- In2TeSe2 in I41md: r2SCAN+rVV10 (remark: without LO-TO splitting) top zone-centre optical mode 232 cm⁻¹
- C15 SrRh2: r²SCAN (remark: without LO-TO splitting) top zone-centre optical mode 216 cm⁻¹
- brookite titanium(IV) oxide in Pbca, No. 61: r²SCAN (remark: without LO-TO splitting) top zone-centre optical mode 861 cm⁻¹ [experiment: TiO2 (rutile, P42/mnm): highest zone-centre phonon 826 cm⁻¹ (Raman)]
- phosphorus nitride imide in P212121, No. 19: r²SCAN (remark: without LO-TO splitting) top zone-centre optical mode 3419 cm⁻¹
- Ba2Cu2ThS5 in C2/m, No. 12: r²SCAN (remark: without LO-TO splitting) top zone-centre optical mode 333 cm⁻¹
- BaMnN3 in Cmcm: r²SCAN (remark: has imaginary modes; without LO-TO splitting) top zone-centre optical mode 1384 cm⁻¹
- Ba4ZrSe6 in R-3c, No. 167: r2SCAN+rVV10 (remark: without LO-TO splitting) top zone-centre optical mode 193 cm⁻¹
- trechmannite (AgAsS2): r²SCAN (remark: without LO-TO splitting) top zone-centre optical mode 386 cm⁻¹
- tetragonal caesium azide: r²SCAN (remark: without LO-TO splitting) top zone-centre optical mode 2091 cm⁻¹ [experiment: highest zone-centre phonon 2022 cm⁻¹ (azide antisymmetric stretch (nu3), infrared active)]
- BaNd2PtO5 in P4/mbm, No. 127: r²SCAN (remark: without LO-TO splitting) top zone-centre optical mode 717 cm⁻¹
- fergusonite dysprosium orthoniobate: r²SCAN (remark: without LO-TO splitting) top zone-centre optical mode 813 cm⁻¹
- In3Cr2Cl9 in P63/mmc, No. 194: r2SCAN+U+rVV10 (remark: has imaginary modes; without LO-TO splitting) top zone-centre optical mode 375 cm⁻¹
- MnP4O11 in P21/c, No. 14: r2SCAN+U (remark: without LO-TO splitting) top zone-centre optical mode 1341 cm⁻¹
- VSiF6 in R-3, No. 148: r2SCAN+U (remark: without LO-TO splitting) top zone-centre optical mode 710 cm⁻¹
- Ga2S3 in Cmc21: r2SCAN+rVV10 (remark: without LO-TO splitting) top zone-centre optical mode 405 cm⁻¹ [experiment: Ga2S3 (Cc): highest zone-centre phonon 411 cm⁻¹ (powder, infrared spectroscopy)]
- SrCa5S6 in C2/m, No. 12: r²SCAN (remark: without LO-TO splitting) top zone-centre optical mode 272 cm⁻¹
- YInWO6 in P42nm, No. 102: r²SCAN (remark: without LO-TO splitting) top zone-centre optical mode 844 cm⁻¹
- CaFeO2Cl in C2/m, No. 12: r2SCAN+U (remark: without LO-TO splitting) top zone-centre optical mode 634 cm⁻¹
- SnGe3O8 in Immm: r²SCAN (remark: without LO-TO splitting) top zone-centre optical mode 855 cm⁻¹
- Bi3MoO7 in C2, No. 5: r2SCAN+U (remark: has imaginary modes; without LO-TO splitting) top zone-centre optical mode 774 cm⁻¹
- Sr4SnO6 in R-3c, No. 167: r²SCAN (remark: without LO-TO splitting) top zone-centre optical mode 569 cm⁻¹
- Ag2CuAuF6 in P-1, No. 2: r²SCAN (remark: without LO-TO splitting) top zone-centre optical mode 490 cm⁻¹
- CsGd(CO3)2 in P-1, No. 2: r²SCAN (remark: without LO-TO splitting) top zone-centre optical mode 1595 cm⁻¹
- LiBaAs in P-6m2: r2SCAN+rVV10 (remark: without LO-TO splitting) top zone-centre optical mode 360 cm⁻¹
- Lu5Y11O24 in P1, No. 1: r²SCAN (remark: without LO-TO splitting) top zone-centre optical mode 601 cm⁻¹
- Fe5B3 in I4/mcm, No. 140: r²SCAN (remark: without LO-TO splitting) top zone-centre optical mode 716 cm⁻¹
- GaV3O8 in Cm, No. 8: r2SCAN+U (remark: has imaginary modes; without LO-TO splitting) top zone-centre optical mode 952 cm⁻¹
- Mg6Sb2PN in Fm-3m, No. 225: r²SCAN (remark: has imaginary modes; without LO-TO splitting) top zone-centre optical mode 514 cm⁻¹
- Ga2SeS in P-3m1, No. 164: r2SCAN+rVV10 (remark: without LO-TO splitting) top zone-centre optical mode 343 cm⁻¹ [experiment: GaSe0.5S0.5 (alloy, layered hexagonal, P63/mmc): highest zone-centre phonon 340 cm⁻¹ (Raman spectroscopy)]
- RuSiP3O11 in R-3c, No. 167: r²SCAN (remark: without LO-TO splitting) top zone-centre optical mode 1319 cm⁻¹
- CsYZnTe3 in Cmcm, No. 63: r2SCAN+rVV10 (remark: without LO-TO splitting) top zone-centre optical mode 198 cm⁻¹
- CuCd2InS4 in I-42m, No. 121: r²SCAN (remark: without LO-TO splitting) top zone-centre optical mode 306 cm⁻¹